Simulation summary

| compound | symmetry | system | functional | remark | result | expt. |
|---|---|---|---|---|---|---|
| Ba2CaSnTe4 | P2/m | constrained to the Sr2CaSnTe4 lattice | HSE06 hybrid DFT | - | calculated smallest direct gap 2.179 eV | - |
| ordered Rb0.5K0.5AuSe0.5S0.5 | Amm2 | under biaxial strain of +1% in the (001) plane, other dimensions fixed | TPSSh | - | calculated smallest direct gap 2.902 eV | - |
| BeAg2GeO4 | I-4 | - | HSE06 hybrid DFT | doubtful: it includes the strain energy of another functional's geometry | formation energy -1.4 eV per atom | - |
| Ag2ZnPbTe4 | I-42m | - | HSE06 hybrid DFT | - | volume 33 Å³ per atom | - |
| Ca2Ta2O7 | C2/m | - | r2SCAN+D3(BJ) | - | volume 16 Å³ per atom | Ca2Ta2O7 (Fd-3m): volume = 12.67 Å³/atom (diffraction) |
| wurtzite GaN | - | under +2.25% shear between [1-100] and [11-20] | r2SCAN-L | - | energy relative to the unstrained cell 1.313 meV/atom; shear stress 2.457 GPa | - |
| BaNiCuSi | P63mc | - | PET-OMat-S (machine-learned potential) | - | shear modulus (Hill average) 27.49 GPa; Young's modulus (Hill average) 72.18 GPa; elastic constant C11 146.1 GPa; elastic constant C12 56.37 GPa; elastic constant C13 22.67 GPa; elastic constant C33 102.4 GPa | - |
| Heusler FeCo2Ge | Fm-3m | -1.2% uniaxial deformation along [110] | HSE06 hybrid DFT | - | calculated band gap 0.0 eV | - |
| CsRbHOCl | P1 | (001) in-plane biaxial strain of -0.75% | r2SCAN meta-GGA | - | longest distance from Cl to its first shell of neighbours 2.848 Å; strain normal to the (001) plane 0.518 % | - |
| InPbTe | R-3m | - | HISS+SOC | - | calculated band gap 0.0 eV | - |
| ordered Hf0.5Zr0.5O2 | I-4m2 | - | DFT (PBEsol) | - | formation energy -3.5 eV per atom | - |
| ScCuSi | P-62m | - | DFT (PBEsol) | - | resistivity from phonons at 300 K (in the basal plane) 36.36 μΩ cm; resistivity from phonons at 300 K (along c) 16.76 μΩ cm; electron-phonon coupling constant λ 0.118; electrons' mean free path at 300 K 16.16 nm | - |